hexagonal Nd₁₄Cu₂P₆S₇ (P6₃/mmc, hexagonal) | r2SCAN | transparency bandwidth above the lowest plasmon energy: 0.00 eV | width of the hyperbolic energy window: 0.00 eV | C*: 21 | CIE 1976 lightness (L*): 46 | CIE a*: -7 | b*: -20
Cs2Al2OSe3 (P-1), temperature: 300 | r2SCAN | lattice thermal conductivity along the c axis at 300 K (BTE, r2SCAN): 0.82 W/m·K
delafossite-type CuTaN₂ | HSE06 | computed E_g: 1.5 eV [experiment: band gap = 1.5 eV (delafossite, powder, diffuse reflectance)]
Ba2MgTaO6 (Fm-3m), (210) surface | r2SCAN | surface energy per unit area: 1.0 J/m^2
tetragonal MgCu₅Cd₄ (P4/mmm, tetragonal) | r2SCAN, from the optical spectrum | intraband plasma energy ħω_p: 8.40 eV
Tc6RuPt (P-6m2) | r2SCAN | average volume per atom: 14 Å³/atom
monoclinic Zn₂SnGeN₄ (Pc, monoclinic) | r2SCANh | magnetization M: 0.0 μ_B/atom
trigonal Pt₂Ag (01-11) surface (P-3m1, trigonal) | r2SCAN+rVV10 | electron work function: 5.3 eV
triclinic CsIn(TeO₃)Br₂ (P-1, triclinic) | HSE06 | average volume per atom: 28 Å³/atom
HfZr3N4 (Pm-3m) | r2SCAN | average volume per atom: 12 Å³/atom
trigonal In₃O (P-3m1, trigonal) | r2SCAN | average volume per atom: 21 Å³/atom
monoclinic LiN₃ (C2/m, monoclinic) | r2SCAN | formation energy from the elements: -0.2 eV per atom [experiment: formation enthalpy = 10.8 kJ/mol (298 K)]